DFT results

IrTa₂B₂ [P4/mbm]
functional: r2SCAN
formation energy from the elements: -0.76 eV atom⁻¹

CoBe8Ga [R3m]
functional: PBEsol
formation energy from the elements: -0.04 eV atom⁻¹

Si₇P₈ [C2/m]
functional: HSEsol
formation energy from the elements: -0.13 eV atom⁻¹

ordered Hf₀.₅Ti₀.₅N [Fd3̄m]
functional: r2SCAN
formation energy from the elements: -1.89 eV atom⁻¹

CuGd₂CsS₄ [Cmcm]
functional: r²SCAN+rVV10
formation energy from the elements: -1.90 eV atom⁻¹

Zn₃Rb₂Te₄ [Ibam]
functional: r2SCAN
formation energy from the elements: -0.84 eV atom⁻¹

Ba2YCoO5 [P21/c]
functional: r²SCAN+U
formation energy from the elements: -2.79 eV atom⁻¹

GaSeCl [P3m1]
functional: HSE06+D3
formation energy from the elements: -0.99 eV atom⁻¹

L12 Pd₃Fe
functional: r2SCAN
formation energy from the elements: -0.15 eV atom⁻¹
expt.: formation enthalpy = -63.99 kJ/mol (high-temperature direct synthesis calorimetry)

CsBiO2 [C2/c]
functional: r²SCAN+rVV10
formation energy from the elements: -1.51 eV atom⁻¹

Al3O3N [R-3m]
functional: r2SCAN
formation energy from the elements: -2.77 eV atom⁻¹

ordered ZnSb₁.₅As₀.₅ [P2₁/c]
functional: r2SCAN
formation energy from the elements: -0.10 eV atom⁻¹